Computed values

With DFT-PBEsol, we obtain for Ti3Co3Ge2Si (P-6) a theoretical band gap E_g of 0.00 eV.

With DFT-PBE, we obtain for CuAu-ordered GaAs0.5P0.5 (remark: doubtful) a static ε_r of 15.2.

With DFT-PBEsol, we obtain for MoCoSi (F-43m) an elastic Debye temperature θ_D of 485.4 K.

Calculations on tin oxide (SnO) (Cmce) with r2SCAN+rVV10 yield an a of 4.522 angstrom, a length of lattice vector b of 5.149 angstrom, a unit-cell parameter c of 12.11 angstrom, a D_calc of 6.346 g/cm3 and a mean NN distance of 2.142 angstrom. When SnO (tetragonal, PbO (red) type, P4/nmm) is measured, the density is 6.4 g/cm³ (X-ray).

Calculations on Ba4P2FCl (C2/m) (+0.5% isotropic strain within the (010) plane) with DFT-PBEsol yield a strain energy of 0.201 meV atom⁻¹ and an avg. in-plane stress (+ = tension) of 0.256 GPa.

Calculations on Rb2Pt3S4 (Fmmm) with DFT-PBEsol yield an a of 6.379 angstrom, a length of lattice vector b of 10.84 angstrom, a unit-cell parameter c of 12.85 angstrom, a D_calc of 6.609 g/cm3 and a mean NN distance of 2.604 angstrom. Experimentally, it has a = 6.39, b = 10.84, c = 13.3 Å (diffraction, on the paper's own axes).

With GW (G0W0 from PBE), we obtain for gallium aluminum phosphide (GaAl2P3) (P3m1) (constrained to the GaAl2As3 lattice) a theoretical minimum direct band gap of 2.229 eV.

Calculations on RuNiAl2 intermetallic (P4/mmm) (uniaxial strain ε = -1.5% along [100]) with WC yield a DOS within ~0.2 eV of E_F of 0.361 states/eV per atom, an average v_F of 5.232 10⁵ m/s, a strain energy of 1.923 meV atom⁻¹ and a uniaxial stress (+ tensile, − compressive) of -3.450 GPa.

With MACE-MPA-0+D3(BJ) (machine-learned potential), we obtain for Cd3S3O10 (P21) a min. optical phonon freq. at Γ (imag. as negative) of 34.37 1/cm.

Calculations on cesium zirconium iodide (Cs2ZrI6) (Fm-3m) with DFT-PBE yield a formation energy from the elements of -1.49 eV atom⁻¹.

Calculations on GeSi2N4 (Cc) (uniaxial strain ε = -3% along [001]) with HSE06@PBE yield a theoretical minimum direct band gap of 5.013 eV.

With PET-OMAD-S (machine-learned potential), we obtain for TiNbAl4 intermetallic (Amm2) a volume of 16.0 Å³ per atom.